* LuTi2Co3 (space group P4/mmm, tetragonal): MACE-MPA-0 (machine-learned potential) mean atomic volume 14.6 A^3/atom
* VSe2 (space group R-3m): rVV10 mean atomic volume 21.2 A^3/atom
* lanthanum tantalate (space group Cmc21, orthorhombic): rev-vdW-DF2 mean atomic volume 13.7 A^3/atom; vs experiment: volume 13.61 Å³/atom (diffraction)
* Sc6Co3InGa2 (space group Cmmm): DFT-PBEsol mean atomic volume 17.1 A^3/atom
* CsVOBr4 (space group C2, monoclinic): PET-OMAD-S (machine-learned potential) mean atomic volume 30.4 A^3/atom
* NiAs-type magnesium telluride (space group P63/mmc, hexagonal), +1% biaxial strain in the (0001) plane: DFT-PBEsol mean atomic volume 26.1 A^3/atom; vs experiment: unstrained MgTe (P63mc): volume 32.42 Å³/atom (diffraction)
* ZrMoTe4 (space group Pmmn): r2SCAN+rVV10 mean atomic volume 27.9 A^3/atom
* SnGeSe4 (space group Cmmm): vdW-DF3-opt2 mean atomic volume 25.8 A^3/atom
* AlB3N3Sb (space group R3m, rhombohedral): hybrid DFT (HSE06) mean atomic volume 9.8 A^3/atom
* indium antimonide, +1% uniaxial strain along [110]: DFT (LDA) mean atomic volume 33.8 A^3/atom; vs experiment: unstrained InSb (F-43m): volume 33.85 Å³/atom (diffraction)
* YGaCO (space group P63mc, hexagonal): MS-B86bl mean atomic volume 13.8 A^3/atom
* B2PSb (space group R3m, rhombohedral), +1% uniaxial strain along [0001]: DFT (r2SCAN) mean atomic volume 15.0 A^3/atom
* Co2PdSn4 (space group R-3m, rhombohedral), +2.25% biaxial strain in the (0001) plane: DFT-PBEsol mean atomic volume 18.9 A^3/atom
* Al3AsSb2 (space group P3m1): DFT (LDA) mean atomic volume 26.3 A^3/atom
* ZrIr2In (space group Pmmm, orthorhombic): vdW-DF3-opt1 mean atomic volume 17.1 A^3/atom
* ZrTaFeAl3 (space group R3m, rhombohedral): PET-OMat-S (machine-learned potential) mean atomic volume 15.9 A^3/atom